According to HSE06@PBE, the (001) surface of monoclinic GaAlO<sub>3</sub> (5.6 Å film) has a theoretical smallest valence-to-conduction band gap at the same k-point of 3.911 eV. In experiments on GaAlO3 (alloy, R-3c), the band gap is 6.45 eV (film, XPS energy-loss onset).

At the LDA level, a 2D sheet of monoclinic Sb<sub>4</sub>Se<sub>3</sub>Te<sub>3</sub> [Cm, monoclinic] (1 layer) (remark: doubtful) shows an ionization potential (IP) of 5.71 eV.

According to HSE06, a neutral Sn vacancy (site 2 of 2) in GeSn3Si2N8 [C2] (28-atom cell) has a theoretical E<sub>LUMO</sub> − E<sub>HOMO</sub> of 0.822 eV, a cell spin magnetic moment of 4 Bohr magnetons and a largest local magnetic moment (spin contribution) of 0.594 Bohr magnetons.

According to PBE, hexagonal Sc<sub>2</sub>In [P6<sub>3</sub>/mmc, hexagonal] has a D(E) averaged from about 0.2 eV below to about 0.2 eV above E<sub>F</sub> of 1.375 states/eV per atom.

At the PBE level, monoclinic Hf<sub>2</sub>SiGeO<sub>8</sub> [Cm, monoclinic] shows an E<sub>form</sub> of -2.73 eV per atom.

According to MACE-MPA-0 (machine-learned potential), the (110) surface of tetragonal CoAgAl<sub>2</sub> [P4/mmm, tetragonal] (4.1 Å film) has a surface energy of 1.43 J m⁻².

At the PBEsol level, the (100) surface of epsilon-Ag<sub>3</sub>Sn [Pmmn, orthorhombic] (4.8 Å film) shows a surface energy of 0.79 J m⁻².

According to PBEsol, the (001) surface of rock-salt HfN [Fm-3m, cubic] (13.5 Å film) has a D(E) averaged from about 0.2 eV below to about 0.2 eV above E<sub>F</sub> of 0.271 states/eV per atom.

According to PBE, the (001) surface of monoclinic KSbS<sub>2</sub> [C2/c, monoclinic] (14.8 Å film) has a CBM depth below vacuum of 3.32 eV.

According to PBEsol, the (100) surface of D022 VPt3 [I4/mmm] (3.8 Å film) has a work function of 5.45 eV.

At the r²SCAN+D4 level, a 2D sheet of hexagonal InS [P6<sub>3</sub>/mmc, hexagonal] (1 layer) shows a CBM depth below vacuum of 4.35 eV.

According to PBE0@PBE, the (110) surface of orthorhombic Zn<sub>3</sub>SO<sub>2</sub> [Cmc2<sub>1</sub>, orthorhombic] (5.2 Å film) has an ionization potential (IP) of 7.81 eV.

At the PBEsol level, Fe3NiAu4 [P2/m] shows a D(E) averaged from about 0.4 eV below to about 0.4 eV above E<sub>F</sub> of 0.859 states/eV per atom, a spin polarisation near the Fermi level of -60.80 % and a largest local magnetic moment (spin contribution) of 2.889 Bohr magnetons.

At the PBEsol level, PdNi [R-3m] shows an atomic volume of 12.7 Å³/atom.

According to PBE, orthorhombic InGa<sub>2</sub>Al<sub>2</sub>Sb<sub>5</sub> [Imm2, orthorhombic] has a cell length a of 4.451 Å, a lattice parameter b of 22.23 Å, a c-axis length of 6.290 Å, a volumetric mass density of 4.894 g/cc, a mean nearest-neighbour (NN) spacing of 2.703 Å and a shortest nearest-neighbor distance of 2.686 Å.

According to PBE+D3(BJ), Cr substituting for Mo (site 1 of 2) in W2Mo2S3Se5 [P3m1] (1 in 6) (remark: doubtful) has an energy of substitution of 0.77 eV.